First-principles data

With PET-OMAD-S+D3(BJ) (machine-learned potential), we obtain for ScI3 (scandium iodide) (P-31m) an isotropic shear modulus μ (Hill approximation) of 12.50 GPa, a Hill-averaged Young's modulus of 30.53 GPa, an elastic constant C11 of 42.10 GPa, an elastic constant C12 of 10.38 GPa, an elastic constant C13 of 6.65 GPa and an elastic constant C33 of 33.98 GPa.
Calculations on Mg2SnGeO6 (R3) with rigid-ion Morse (force field) yield an isotropic shear modulus μ (Hill approximation) of 106.9 GPa, a Hill-averaged Young's modulus of 272.7 GPa, an elastic constant C11 of 350.6 GPa, an elastic constant C12 of 128.2 GPa, an elastic constant C13 of 131.6 GPa and an elastic constant C33 of 339.8 GPa.
With PBE, we obtain for CdO (cadmium oxide) (Fm-3m) an isotropic shear modulus μ (Hill approximation) of 45.02 GPa, a Hill-averaged Young's modulus of 120.8 GPa, an elastic constant C11 of 183.9 GPa, an elastic constant C12 of 98.18 GPa, an elastic constant C44 of 46.53 GPa and a ν_H of 0.341.
With PBEsol, we obtain for NiAs-type MgTe (P63/mmc) an isotropic shear modulus μ (Hill approximation) of 23.37 GPa, a Hill-averaged Young's modulus of 60.72 GPa and a ΔE relative to the WZ phase of -18.02 meV atom⁻¹.
Calculations on HfV3Si3Ge (Pm) with PET-OMat-S (machine-learned potential) yield an isotropic shear modulus μ (Hill approximation) of 74.64 GPa and a Hill-averaged Young's modulus of 193.3 GPa.
With MACE-MPA-0 (machine-learned potential), we obtain for LaScB2O6 (R-3) an isotropic shear modulus μ (Hill approximation) of 46.83 GPa, a Hill-averaged Young's modulus of 125.2 GPa, an elastic constant C11 of 235.2 GPa, an elastic constant C12 of 103.1 GPa, an elastic constant C13 of 87.66 GPa and an elastic constant C33 of 154.4 GPa.
Calculations on V6CN2 (P312) with PET-MAD-S 1.6 (machine-learned potential) yield an isotropic shear modulus μ (Hill approximation) of 126.7 GPa, a Hill-averaged Young's modulus of 325.4 GPa, an elastic constant C11 of 412.0 GPa, an elastic constant C12 of 161.1 GPa, an elastic constant C13 of 182.2 GPa and an elastic constant C33 of 392.2 GPa.
Calculations on Nd2Ru3Fe3Si4 (P2/m) with PET-OMat-S (machine-learned potential) yield an isotropic shear modulus μ (Hill approximation) of 74.65 GPa and a Hill-averaged Young's modulus of 190.7 GPa.
With PET-OMat-S+D3(BJ) (machine-learned potential), we obtain for InGa3Te4 (P3m1) an isotropic shear modulus μ (Hill approximation) of 16.25 GPa, a Hill-averaged Young's modulus of 40.74 GPa, an elastic constant C11 of 65.37 GPa, an elastic constant C12 of 21.40 GPa, an elastic constant C13 of 12.12 GPa and an elastic constant C33 of 37.75 GPa.
Calculations on AgCrSSe (R3m) with MACE-MPA-0 (machine-learned potential) yield an isotropic shear modulus μ (Hill approximation) of 22.37 GPa, a Hill-averaged Young's modulus of 60.60 GPa, an elastic constant C11 of 92.94 GPa, an elastic constant C12 of 43.91 GPa, an elastic constant C13 of 57.68 GPa and an elastic constant C33 of 139.6 GPa.
With MACE-MPA-0 (machine-learned potential), we obtain for LiPb2ReO6 (Fm-3m) an isotropic shear modulus μ (Hill approximation) of 25.37 GPa, a Hill-averaged Young's modulus of 68.75 GPa, an elastic constant C11 of 99.36 GPa, an elastic constant C12 of 68.76 GPa, an elastic constant C44 of 35.60 GPa and a ν_H of 0.355.
With PBEsol, we obtain for Al5GaN6 (P3m1) an isotropic shear modulus μ (Hill approximation) of 116.6 GPa, a Hill-averaged Young's modulus of 292.7 GPa, an elastic constant C11 of 372.8 GPa, an elastic constant C12 of 135.2 GPa and an elastic constant C13 of 103.8 GPa.
With r²SCAN, we obtain for InAlSb2 (P-4m2) an isotropic shear modulus μ (Hill approximation) of 27.09 GPa, a Hill-averaged Young's modulus of 68.65 GPa, an energy relative to the P3m1 phase of -9.82 meV atom⁻¹, a ν_H of 0.267 and an empirically predicted hardness H_V of 4.091 GPa.
With PET-OMAD-S (machine-learned potential), we obtain for rock-salt indium nitride (Fm-3m) an isotropic shear modulus μ (Hill approximation) of 99.69 GPa, a Hill-averaged Young's modulus of 250.7 GPa, an elastic constant C11 of 270.5 GPa, an elastic constant C12 of 122.7 GPa, an elastic constant C44 of 121.8 GPa and a ν_H of 0.257.
With PET-OMAD-S (machine-learned potential), we obtain for VW3CN3 (Cm) an isotropic shear modulus μ (Hill approximation) of 117.4 GPa and a Hill-averaged Young's modulus of 310.6 GPa.
Calculations on Mg5Cd3Se8 (P222) with PET-MAD-S 1.6 (machine-learned potential) yield an isotropic shear modulus μ (Hill approximation) of 17.21 GPa and a Hill-averaged Young's modulus of 46.12 GPa.
Calculations on MgZnSe2 (R3m) with PET-MAD-S 1.6 (machine-learned potential) yield an isotropic shear modulus μ (Hill approximation) of 22.49 GPa, a Hill-averaged Young's modulus of 59.09 GPa, an elastic constant C11 of 88.23 GPa, an elastic constant C12 of 36.82 GPa, an elastic constant C13 of 31.70 GPa and an elastic constant C33 of 98.18 GPa.
Calculations on NiCo3 (Pm-3m) with PET-OMat-S (machine-learned potential) yield an isotropic shear modulus μ (Hill approximation) of 95.70 GPa, a Hill-averaged Young's modulus of 243.5 GPa, an elastic constant C11 of 250.1 GPa, an elastic constant C12 of 142.1 GPa, an elastic constant C44 of 140.3 GPa and a ν_H of 0.272.
Calculations on CdZnSe2 (P3m1) with PET-OMAD-S (machine-learned potential) yield an isotropic shear modulus μ (Hill approximation) of 19.68 GPa, a Hill-averaged Young's modulus of 52.79 GPa, an elastic constant C11 of 79.94 GPa, an elastic constant C12 of 43.51 GPa, an elastic constant C13 of 37.82 GPa and an elastic constant C33 of 100.9 GPa.
Calculations on BaPbTiSnO6 (Aem2) with SevenNet-l3i5 (machine-learned potential) yield an isotropic shear modulus μ (Hill approximation) of 31.82 GPa, a Hill-averaged Young's modulus of 77.80 GPa, a maximum zone-centre phonon frequency ω_max of the modelled cell of 771.2 1/cm, an energy difference ΔE with respect to the Imm2 ordered configuration of 3.036 meV atom⁻¹, a ν_H of 0.223 and a polycrystalline longitudinal sound velocity of 3.701 km s⁻¹.
Calculations on NbIr3 (Pm-3m) (at the lattice parameters of ZrIr3) with MACE-MPA-0 (machine-learned potential) yield an isotropic shear modulus μ (Hill approximation) of 175.1 GPa, a Hill-averaged Young's modulus of 434.1 GPa, an elastic constant C11 of 486.6 GPa, an elastic constant C12 of 173.2 GPa, an elastic constant C44 of 188.6 GPa and a ν_H of 0.239.
Calculations on FeMnB2 (Amm2) with SevenNet-0 (machine-learned potential) yield an isotropic shear modulus μ (Hill approximation) of 88.50 GPa, a Hill-averaged Young's modulus of 235.4 GPa, a ν_H of 0.330, a polycrystalline longitudinal sound velocity of 7.192 km s⁻¹, an aggregate shear-wave velocity V_S of 3.623 km s⁻¹ and a θ_D from the mean sound velocity of 600.9 K.
With BLYP, we obtain for YSc2N3 (I4/mmm) an isotropic shear modulus μ (Hill approximation) of 128.2 GPa, a Hill-averaged Young's modulus of 306.5 GPa, an elastic constant C11 of 346.3 GPa, an elastic constant C12 of 62.34 GPa and an elastic constant C13 of 92.89 GPa.
Experimentally, SrTiO3 (Pm-3m) has a shear modulus of 117 GPa (perovskite, isotropic aggregate value), a Young's modulus of 285 GPa, a C11 of 318.1 GPa (cubic, single crystal), a C12 of 102 GPa (cubic, single crystal, 298 K), a C44 of 120.8 GPa (cubic perovskite, single crystal, 295 K, resonant ultrasound spectroscopy) and a Poisson's ratio of 0.226 (perovskite, 298 K, Hill average of single-crystal elastic constants, ultrasonic pulse). With PET-MAD-S 1.6 (machine-learned potential), we obtain for cubic SrTiO3 (Pm-3m) an isotropic shear modulus μ (Hill approximation) of 115.0 GPa, a Hill-averaged Young's modulus of 283.4 GPa, an elastic constant C11 of 332.4 GPa, an elastic constant C12 of 98.22 GPa, an elastic constant C44 of 113.6 GPa and a ν_H of 0.232.